{"compound": "Ca6As3BrCl2", "space_group": "#157", "method": "DFT (PBE)", "remark": "doubtful", "electron effective mass [m0]": 0.30}
{"compound": "Ag2Nb4O11", "space_group": "R3c", "method": "r2SCAN meta-GGA", "a-axis lattice constant [Å]": 6.208, "cell parameter along the c axis [Å]": 37.24, "measured": "c = 37.045 Å"}
{"compound": "SrCeO3", "space_group": "P3m1", "system": "Ba substituting for Sr, 1 in 6", "method": "HSE06+D3(BJ)", "theoretical widest DOS gap near the Fermi level EF [eV]": 3.476, "theoretical energy gap between occupied and unoccupied states [eV]": 3.476}
{"compound": "Sc2GaBAl4N8", "space_group": "I-4m2", "method": "revPBE", "theoretical VBM–CBM gap [eV]": 2.61}
{"compound": "InGaSSe", "space_group": "#156", "system": "neutral vacant Se site (Va_Se) (next to 3 Ga), supercell of 32 atoms", "method": "PBE+D3(BJ)", "mean outward NN displacement Δr around the defect [Å]": -0.169, "maximum host-atom displacement [Å]": 0.171}
{"compound": "CaFCl", "space_group": "P63/mmc", "system": "(11-20) surface, 9.8 Å film", "method": "HSE06@PBE", "ionization potential [eV]": 7.58}
{"compound": "Bi2Te3 (bismuth telluride)", "space_group": "#166", "system": "nanosheet, 3 monolayers", "method": "HSE06 hybrid DFT", "theoretical VBM–CBM gap [eV]": 0.77, "measured": "Bi2Te3 (R-3m): band gap 0.1 eV (film, 2 layers, Scanning tunnelling spectroscopy)"}
{"compound": "TiVCN", "space_group": "#123", "system": "(1 1 0) facet, film thickness 6.2 Å", "method": "DFT (PBEsol)", "surface energy [J m⁻²]": 1.59}
{"compound": "4H-gallium selenide", "system": "nanosheet, 4 monolayers", "method": "PBE0@PBE", "ionization potential [eV]": 5.92, "measured": "GaSe (P-6m2): ionisation energy 5.4 eV (ultraviolet photoemission in ultrahigh vacuum)"}
{"compound": "GeTiO3", "space_group": "#148", "system": "nanosheet, 2 monolayers", "method": "vdW-DF-cx", "ionization potential [eV]": 5.51}
{"compound": "ZnSiN2 (zinc silicon nitride)", "space_group": "#156", "system": "(11-20) facet, film thickness 4.6 Å", "method": "HSE06@PBE", "theoretical minimum direct energy gap [eV]": 2.508}
{"compound": "defect chalcopyrite CdGa2Se4", "space_group": "I-4", "system": "Bi substituting for Cd, 1 in 5", "method": "MACE-MPA-0+D3(BJ) (machine-learned potential)", "substitutional energy [eV]": 1.23}
{"compound": "AlSb (aluminum antimonide)", "space_group": "#166", "system": "nanosheet, 2 monolayers", "method": "rev-vdW-DF2", "remark": "doubtful: two programs disagree under rev-vdW-DF2", "cleaving energy [J m⁻²]": 0.54}
{"compound": "WMoTe4", "space_group": "Pmn21", "method": "PBE+D3(BJ)", "mean density of states in a window of roughly ±0.4 eV centred on EF [states/eV per atom]": 0.335}
{"compound": "Zn5S3Se2", "space_group": "R3m", "system": "(11-20) surface, 7.6 Å film", "method": "DFT-LDA", "surface energy [J m⁻²]": 0.54}
{"compound": "corundum V2O3", "space_group": "R-3c", "system": "F substituting for O, 1 in 24", "method": "r2SCAN meta-GGA", "mean density of states in a window of roughly ±0.4 eV centred on EF [states/eV per atom]": 0.445, "spin polarization near EF [%]": 98.98, "total spin magnetic moment of the cell [μB]": 33, "maximum site-projected spin moment [μB]": 1.639}
{"compound": "rock-salt SrTe", "space_group": "Fm-3m", "system": "(110) surface, 9.4 Å film", "method": "DFT (PBE)", "ionization potential [eV]": 4.22}
{"compound": "hR6-calcium disilicide", "method": "DFT (PBE)", "ΔEf [eV per atom]": -0.39, "measured": "formation enthalpy -113.4 kJ/mol (6-layer polytype, powder, 298 K, Knudsen effusion mass spectrometry and microbalance)"}
{"compound": "MoGeSi", "space_group": "#65", "system": "(1 0 0) facet, film thickness 9.3 Å", "method": "DFT (PBE)", "surface energy [J m⁻²]": 1.84}
{"compound": "wurtzite aluminum nitride", "system": "(10-10) facet, film thickness 5.4 Å", "method": "HSE06@PBE", "CBM depth below vacuum [eV]": 2.81, "measured": "AlN (wurtzite, P63mc): electron affinity 1.9 eV (298 K)"}
{"compound": "Hf3S5Se", "space_group": "#8", "method": "r²SCAN+D3(BJ)", "remark": "doubtful", "electron effective mass [m0]": 0.60}
{"compound": "Ge3Si", "space_group": "#160", "system": "neutral interstitial Si (Si_i), Ge-rich environment, 28 atoms per supercell", "method": "PET-OMAD-S (machine-learned potential)", "E_form [eV]": 2.97}
{"compound": "ZrO2", "space_group": "Pnma", "system": "(010) surface, 5.1 Å film", "method": "AM05", "remark": "doubtful: it includes the strain energy of another functional's geometry", "surface energy [J m⁻²]": 1.60, "measured": "ZrO2 (amorphous): mean surface energy 0.5 J/m² (surface in air, drop solution calorimetry)"}
{"compound": "W3MoS8", "space_group": "Cm", "system": "sheet, 2 layers", "method": "PBE+D3(BJ)", "mean nearest-neighbour (NN) spacing [Å]": 2.406, "thickness between the outermost atoms [Å]": 9.199, "mean interlayer d-spacing [Å]": 6.053}
{"compound": "PtSe2 (platinum diselenide)", "system": "neutral vacant Pt site (Va_Pt) in a sheet, Se-rich environment, 36 atoms per supercell", "method": "PET-OMAD-S (machine-learned potential)", "E_form [eV]": 2.28}
{"compound": "Pb2SeTe", "space_group": "R-3m", "method": "CHGNet 0.3.0 (machine-learned potential)", "volume [Å3/atom]": 32.7}
{"compound": "HgCdSeTe", "space_group": "R3m", "system": "(11-20) surface, 9.1 Å film", "method": "HSE06 hybrid DFT", "theoretical VBM–CBM gap [eV]": 1.64}
{"compound": "GaAs (gallium arsenide)", "space_group": "#164", "system": "neutral vacant Ga site (Va_Ga), As-rich environment, 36 atoms per supercell", "method": "MACE-MPA-0 (machine-learned potential)", "E_form [eV]": 1.11}
{"compound": "Mn-Fe-Co compound MnFe2Co", "space_group": "#65", "method": "PET-OMat-S (machine-learned potential)", "VRH shear modulus G [GPa]": 79.09, "E_VRH [GPa]": 204.1, "Hill-averaged Poisson ratio": 0.290, "longitudinal wave velocity of the polycrystalline aggregate [km/s]": 5.681, "polycrystalline shear wave velocity [km/s]": 3.087, "Debye temperature from elastic wave velocities [K]": 457.2}
{"compound": "Cd4SeS2Te", "space_group": "#25", "method": "DFT (PBEsol)", "remark": "doubtful", "hole eff. mass (directional harmonic avg.) [m0]": 0.177}
{"compound": "tungsten titanium carbide WTi3C4", "space_group": "#166", "system": "(11-20) facet, film thickness 6.1 Å", "method": "DFT (PBE)", "theoretical VBM–CBM gap [eV]": 0.00}
{"compound": "Nb2WCN2", "space_group": "#38", "system": "(0 1 0) facet, film thickness 7.3 Å", "method": "DFT (PBEsol)", "mean density of states in a window of roughly ±0.2 eV centred on EF [states/eV per atom]": 0.486}